First-principles data

[PET-OMAD-S (machine-learned potential)] Ta-Ru-Co compound TaRuCo2 [P4/mmm]: Hill shear modulus = 133.1 GPa, Young's modulus (Voigt–Reuss–Hill average) = 339.7 GPa, elastic stiffness coefficient c11 = 372.3 GPa, elastic stiffness coefficient c12 = 233.2 GPa, elastic stiffness coefficient c13 = 172.9 GPa, elastic stiffness coefficient c33 = 376.9 GPa
[PBEsol] lonsdaleite (C) [P63/mmc]: Hill shear modulus = 532.8 GPa, Young's modulus (Voigt–Reuss–Hill average) = 1147 GPa, elastic stiffness coefficient c11 = 1217 GPa, elastic stiffness coefficient c12 = 108.0 GPa, elastic stiffness coefficient c13 = 19.04 GPa; vs expt.: C (diamond, Fd-3m): shear modulus 535 GPa, Young's modulus 1200 GPa (natural diamond)
[PBEsol] ScAlN2 [P4/mmm]: Hill shear modulus = 177.7 GPa, Young's modulus (Voigt–Reuss–Hill average) = 422.7 GPa, elastic stiffness coefficient c11 = 487.2 GPa, elastic stiffness coefficient c12 = 65.12 GPa, elastic stiffness coefficient c13 = 133.3 GPa
[PBEsol] Ti3Al [P63/mmc], at 1.5 GPa: Hill shear modulus = 62.05 GPa, Young's modulus (Voigt–Reuss–Hill average) = 160.1 GPa, elastic stiffness coefficient c11 = 204.4 GPa, elastic stiffness coefficient c12 = 97.62 GPa, elastic stiffness coefficient c13 = 72.51 GPa, elastic stiffness coefficient c33 = 253.6 GPa; vs expt.: Ti3Al (P63/mmc) at ambient pressure: shear modulus 59 GPa, C11 183.2 GPa (single crystal, rectangular parallelepiped resonance), C12 89 GPa (single crystal, rectangular parallelepiped resonance), C13 62.6 GPa (single crystal, rectangular parallelepiped resonance), C33 225.1 GPa (single crystal, rectangular parallelepiped resonance); Ti3Al (α2, P63/mmc) at ambient pressure: Young's modulus 145 GPa
[PET-OMAD-S (machine-learned potential)] B1 RbF: Hill shear modulus = 14.91 GPa, Young's modulus (Voigt–Reuss–Hill average) = 38.10 GPa, elastic stiffness coefficient c11 = 58.90 GPa, elastic stiffness coefficient c12 = 13.38 GPa, elastic stiffness coefficient c44 = 11.16 GPa, highest phonon frequency at q = 0 for the cell used in the calculation = 181.5 cm^-1; vs expt.: shear modulus 12.7 GPa (single crystal, Voigt-Reuss-Hill average of single-crystal constants), Young's modulus 33.35 GPa (NaCl structure, polycrystal, 298 K, Voigt-Reuss-Hill average of single-crystal constants, from single-crystal elastic constants), C11 57 GPa (rock salt, single crystal), C12 14 GPa (295 K), C44 9.3 GPa (NaCl type, single crystal, 298 K)
[PBEsol] 2H-AgInO2: Hill shear modulus = 31.73 GPa, Young's modulus (Voigt–Reuss–Hill average) = 87.70 GPa, elastic stiffness coefficient c11 = 170.9 GPa, elastic stiffness coefficient c12 = 72.56 GPa, elastic stiffness coefficient c13 = 90.42 GPa
[PBE] rock-salt CaO: Hill shear modulus = 74.35 GPa, Young's modulus (Voigt–Reuss–Hill average) = 180.7 GPa, elastic stiffness coefficient c11 = 202.4 GPa, elastic stiffness coefficient c12 = 57.58 GPa, elastic stiffness coefficient c44 = 75.67 GPa; vs expt.: shear modulus 76.1 GPa (lime, polycrystal, 298 K, 98% dense, ultrasonic interferometry), Young's modulus 200 GPa (ceramic), C11 221.89 GPa (rock salt, 298 K, sound velocities), C12 57.81 GPa (rock salt, 298 K, sound velocities), C44 81 GPa (NaCl type, single crystal, 298 K)
[PBEsol] MgAl2GeN4 [I-4]: Hill shear modulus = 101.5 GPa, Young's modulus (Voigt–Reuss–Hill average) = 256.9 GPa, elastic stiffness coefficient c11 = 254.6 GPa, elastic stiffness coefficient c12 = 146.6 GPa, elastic stiffness coefficient c13 = 145.5 GPa
[PBEsol] ordered Mg0.5Cd0.5S [R3m]: Hill shear modulus = 17.64 GPa, Young's modulus (Voigt–Reuss–Hill average) = 48.18 GPa, elastic stiffness coefficient c11 = 90.01 GPa, elastic stiffness coefficient c12 = 48.24 GPa, elastic stiffness coefficient c13 = 41.68 GPa
[PET-OMat-S (machine-learned potential)] α-BeSO4: Hill shear modulus = 38.30 GPa, Young's modulus (Voigt–Reuss–Hill average) = 83.62 GPa, elastic stiffness coefficient c11 = 86.34 GPa, elastic stiffness coefficient c12 = -21.41 GPa, elastic stiffness coefficient c13 = 25.61 GPa, elastic stiffness coefficient c33 = 95.38 GPa
[PET-MAD-S 1.6 (machine-learned potential)] YScAl2N4 (yttrium scandium aluminum nitride) [R-3m]: Hill shear modulus = 134.4 GPa, Young's modulus (Voigt–Reuss–Hill average) = 330.1 GPa, elastic stiffness coefficient c11 = 398.8 GPa, elastic stiffness coefficient c12 = 125.4 GPa, elastic stiffness coefficient c13 = 75.10 GPa, elastic stiffness coefficient c33 = 469.4 GPa
[PET-OMAD-S (machine-learned potential)] Hf3Ge (hafnium germanide) [Pm-3n]: Hill shear modulus = 50.50 GPa, Young's modulus (Voigt–Reuss–Hill average) = 131.6 GPa, elastic stiffness coefficient c11 = 218.8 GPa, elastic stiffness coefficient c12 = 57.64 GPa, elastic stiffness coefficient c44 = 36.58 GPa, Poisson's ratio from the Hill-averaged bulk and shear moduli = 0.303